| Compound | Symmetry | Case | Functional | Remark | Result | lab value |
|---|---|---|---|---|---|---|
| Ag3Mo3O9(AsO4) | R-3m | - | r2SCAN meta-GGA | - | reflectance at 58.4 nm by TDDFT 3.8 %; reflectance at 30.4 nm by TDDFT 0.42 %; depth of absorption at 58.4 nm by TDDFT 12.0 nm; depth of absorption at 30.4 nm by TDDFT 19.6 nm | - |
| LaBiF6 | Amm2, orthorhombic | - | r2SCAN meta-GGA | - | net magnetic moment 0.00 μB per atom | - |
| Er3ScS6 | P21/m, monoclinic | - | r2SCAN+rVV10 | - | density 5.74 g/cm³; energy above competing phases -2 meV/atom | - |
| Sc4Pd3Cu | P4/mmm, tetragonal | - | phonons alone in r2SCAN, at 300 K | - | mean free path of electrons at 300 K in r2SCAN 7.2 nm | - |
| CaAs | P-62m, hexagonal | - | r2SCAN meta-GGA | - | net magnetic moment 0.00 μB per atom | - |
| pseudowollastonite-type strontium germanate | C2/c, monoclinic | - | Boltzmann equation in r2SCAN | - | share of the lattice thermal conductivity that is tunnelling between modes at 300 K by the Boltzmann equation in r2SCAN 18.00 %; ratio of the best direction's lattice thermal conductivity to the worst's at 300 K by the Boltzmann equation in r2SCAN 1.47; lattice thermal conductivity in its worst direction at 300 K by the Boltzmann equation in r2SCAN 1.90 W/(m K); mean width of the phonons, as a share of their frequency, at 300 K by the Boltzmann equation in r2SCAN 3.90 %; mean lattice thermal conductivity at 300 K by the Boltzmann equation in r2SCAN 2.21 W/(m K) | - |
| ordered SnSe0.5S0.5 | P21/c, monoclinic | temperature: 600, bands: hse06, carriers: holes, doping: 19 | strained cells' levels (r2SCAN, without spin-orbit coupling) | - | holes' deformation potential 4.2 eV | - |
| ZnAlSbTe | R3m, rhombohedral | - | HSE06 hybrid DFT | - | lattice thermal conductivity along a at 300 K by the Boltzmann equation in HSE06 16.05 W/(m K); lattice thermal conductivity along b at 300 K by the Boltzmann equation in HSE06 16.05 W/(m K); lattice thermal conductivity along c at 300 K by the Boltzmann equation in HSE06 14.23 W/(m K); free path beyond which half of the heat is carried at 300 K by the Boltzmann equation in HSE06 93.5 nm; mean lattice thermal conductivity with one isotope of each element at 300 K by the Boltzmann equation in HSE06 16.05 W/(m K); share of the heat-carrying phonons' scattering that is by four-phonon collisions at 300 K by the Boltzmann equation in HSE06 14.8 % | - |
| Ho2Ni5B4 | C2/m, monoclinic | (110) face, spin-unpolarized | r2SCAN meta-GGA | - | surface energy 1.83 J/m² | - |
| open-framework silicon (Si24) | - | - | r2SCAN meta-GGA | - | net magnetic moment 0.00 μB per atom | - |
| CoF2 | P42/mnm | temperature: 300 | Boltzmann equation in the hybrid HSE06 | - | mean width of the phonons, as a share of their frequency, at 300 K by the Boltzmann equation in HSE06 2.42 %; share of the lattice thermal conductivity that is tunnelling between modes at 300 K by the Boltzmann equation in HSE06 3.30 % | - |
| ordered MgTe0.25Se0.5S0.25 | Pmn21, orthorhombic | temperature: 300 | r2SCAN meta-GGA | - | lattice thermal conductivity along c at 300 K by the Boltzmann equation in r2SCAN 8.57 W/(m K) | - |
| EuGd2S4 | I-42d, tetragonal | - | r2SCAN meta-GGA | the magnetic order is undecided | net magnetic moment 1.00 μB per atom | - |
| RbTe | P63/mmc | - | r2SCAN meta-GGA | - | volume 46.4 Å³ per atom | - |
| Sc3MgRu2 | P4/mmm, tetragonal | - | DFT (PBEsol) | - | density 5.43 g/cm³; energy above competing phases -7 meV/atom; states at Fermi level 0.62 per eV per atom | - |
| Er2Mo2C3 | C2/m, monoclinic | - | r2SCAN meta-GGA | - | volume 14.4 Å³ per atom | volume 14.35 Å³/atom (diffraction) |
| ordered Cd0.5Zn0.5Te | I-42d, tetragonal | - | Boltzmann equation in r2SCAN | - | share of the lattice thermal conductivity that is tunnelling between modes at 300 K by the Boltzmann equation in r2SCAN 2.00 %; ratio of the best direction's lattice thermal conductivity to the worst's at 300 K by the Boltzmann equation in r2SCAN 1.08; lattice thermal conductivity in its worst direction at 300 K by the Boltzmann equation in r2SCAN 5.20 W/(m K); mean width of the phonons, as a share of their frequency, at 300 K by the Boltzmann equation in r2SCAN 1.40 %; mean lattice thermal conductivity in r2SCAN at 300 K 5.48 W/(m K) | Cd0.5Zn0.5Te (alloy, F-43m): thermal conductivity 2.473 W/(m K) (295 K, photopyroelectric diffusivity and effusivity) |
| Sc3V2Si3 | P63/mcm | - | r2SCAN meta-GGA | - | formation energy -0.72 eV per atom | - |
| scheelite-type zirconium germanate | - | - | PBE0 | - | band gap by PBE0 6.51 eV | - |
| Li2CuSb | F-43m, cubic | (110) face | r2SCAN meta-GGA | - | ionization potential 3.38 eV | - |
| Mg2SiO4 (magnesium orthosilicate) | Cmc21, orthorhombic | - | r2SCAN0 | - | theoretical band gap 8.35 eV | Mg2SiO4 (forsterite, Pnma): band gap 8.7 eV (300 K, normal-incidence specular reflectance) |
| Hf5Ge3 | P63/mcm, hexagonal | - | r2SCAN, for the best-conducting or the mean polarisation | above a zero of ε1 at 1.24 eV that is too damped to count | energy of the lowest plasmon for the best-conducting or the mean polarisation 18.84 eV | - |
| As2Te2S | R-3m | - | r2SCAN+D4 | - | volume 25.8 Å³ per atom | - |
| Mg2RuH6 | Fm-3m | - | r2SCAN+rVV10 | - | volume 7.9 Å³ per atom | - |
| Nb9O21(AsO4) | I-4, tetragonal | - | DD-r2SCANH with spin-orbit coupling | - | excess of the least direct gap over the band gap by DD-r2SCANH 0.11 eV | - |
| Ba6Bi6O17 | Immm, orthorhombic | - | r2SCAN meta-GGA | - | density 7.76 g/cm³; energy above competing phases 60 meV/atom; cohesive energy 4.52 eV/atom; states at Fermi level 0.11 per eV per atom | - |
| Ag2GaAlO4 | P-3m1 | temperature: 300, bands: hse06, carriers: holes, doping: 19 | phonons at Γ and the response to a field (r2SCAN) | - | static permittivity, as AMSET was given it 10.4; polar phonon's effective energy 61 meV | - |
| CuP2 (copper diphosphide) | P21/c, monoclinic | - | an independent-particle absorption spectrum (r2SCAN, shifted to HSE06's gap) | - | theoretical height of the onset of absorption above the band gap 0.43 eV; birefringence at 589 nm 0.456; refractive index at 589 nm 4.49 | - |
| AgCd2GaTe4 | I-42m | - | strained cells' levels (r2SCAN, without spin-orbit coupling) | - | holes' deformation potential 2.5 eV | - |
| Sc4O | Cmce, orthorhombic | - | r2SCAN+rVV10 | - | formation energy -1.29 eV per atom | - |
| cubic perovskite lead zirconate | - | - | PBE0 | without LO-TO splitting | highest zone-center phonon frequency 548 cm⁻¹ | - |
| Na3AgO2 | Ibam | - | r2SCAN+rVV10 | - | formation energy -1.18 eV per atom | - |